Simulation summary

We ran r2SCAN+U on SrCo2P2O8 (P-1, #2) and found that its magnetic moment is 0.0 μB per atom.
We ran r2SCAN+U on Mn5TiP6O24 (P1, #1) and found that its magnetic moment is 0.4 μB per atom.
When the Cr-Fe-Ni compound CrFeNi (I4mm, #107) is calculated with r2SCAN, the magnetic moment is 0.0 μB per atom.
When Ti6Nb2V (C2/m) is calculated with r2SCAN, the magnetic moment is 0.0 μB per atom.
We ran r2SCAN on the Mn-Au-Al compound Mn2Au8Al (C2/m, #12) and found that its magnetic moment is 0.0 μB per atom.
We ran r2SCAN+U on MgPuO4 (magnesium plutonium oxide) (P21/c, #14) and found that its magnetic moment is 0.3 μB per atom.
When CoCrO4 (cobalt chromate) (Pnma, #62) is calculated with r2SCAN+U, the magnetic moment is 0.0 μB per atom.
We ran r2SCAN+U+rVV10 on Al2MnI2Br6 (C2/m, #12) and found that its magnetic moment is 0.0 μB per atom.
We ran r2SCAN on the Ti-Co-Ga compound Ti3Co4Ga (R-3m, #166) and found that its magnetic moment is 0.4 μB per atom.
We ran r2SCAN+U on Fe4(OH)12·H2O (P1, #1) and found that its magnetic moment is 0.0 μB per atom.
When the Cr-Pt-Ga compound Cr4PtGa17 (F-43m, #216) is calculated with r2SCAN, the magnetic moment is 0.0 μB per atom. As measured, Cr4PtGa17 (rhombohedral half-Heusler-type with breathing pyrochlore Cr lattice, R3m) has a saturation moment per atom of 0.04273 μB (2 K, VSM magnetisation).
When TcSrTeO6 (P312, #149) is calculated with r2SCAN, the magnetic moment is 0.0 μB per atom.
When Nb4VB6 (niobium vanadium boride) (Cmmm, #65) is calculated with r2SCAN, the magnetic moment is 0.0 μB per atom.
We ran r2SCAN+U on BiCo3O8 (bismuth cobalt oxide) (C2/m, #12) and found that its magnetic moment is 0.0 μB per atom.
When LaFeCuC (lanthanum iron copper carbide) (P4/nmm, #129) is calculated with r2SCAN, the magnetic moment is 0.0 μB per atom.
We ran r2SCAN+rVV10 on the Y-Sc-Ru-Bi compound Y3Sc3RuBi2 (P-62m, #189) and found that its magnetic moment is 0.1 μB per atom.
When V3Ti3Mn2Li4O16 (P1, #1) is calculated with r2SCAN+U, the magnetic moment is 0.0 μB per atom.
When V2Zn (Fmmm) is calculated with r2SCAN, the magnetic moment is 0.0 μB per atom.
When AuCeBaSe2S (Cmcm, #63) is calculated with r2SCAN+rVV10, the magnetic moment is 0.0 μB per atom.
When BiMnNbO5 (bismuth manganese niobium oxide) (P-1, #2) is calculated with r2SCAN+U, the magnetic moment is 0.0 μB per atom.
We ran r2SCAN+U on Ba2CuOsO6 (barium copper osmium oxide) (I4/mmm, #139) and found that its magnetic moment is 0.3 μB per atom.
When Ra2CuO6H6 (P21/c, #14) is calculated with r2SCAN+U, the magnetic moment is 0.1 μB per atom.
When LiFeF4 (lithium iron fluoride) (C2/c, #15) is calculated with r2SCAN+U, the magnetic moment is 0.0 μB per atom.
When Eu3Re2O10 (europium rhenium oxide) (C2/m, #12) is calculated with r2SCAN, the magnetic moment is 1.3 μB per atom.
When Fe2Ra2OSe2F2 (I4/mmm, #139) is calculated with r2SCAN, the magnetic moment is 0.0 μB per atom.
We ran r2SCAN+U on K2RaU2O7 (potassium radium uranium oxide) (I4/mmm, #139) and found that its magnetic moment is 0.0 μB per atom.
We ran r2SCAN on TiV2Pd (P42/mmc) and found that its magnetic moment is 0.0 μB per atom.
We ran r2SCAN on NaCu2F6 (sodium copper fluoride) (C2/m, #12) and found that its magnetic moment is 0.3 μB per atom.
When Sr2YCu3O6 (strontium yttrium copper oxide) (P4/mmm, #123) is calculated with r2SCAN, the magnetic moment is 0.0 μB per atom.
When Ca5Y7Al16Cr2Si2O48 (P1) is calculated with r2SCAN+U, the magnetic moment is 0.0 μB per atom.
When UMo5O16 (P2) is calculated with r2SCAN+U, the magnetic moment is 0.0 μB per atom.
We ran r2SCAN on SrEu(OH)2Br2 (Cm) and found that its magnetic moment is 0.9 μB per atom.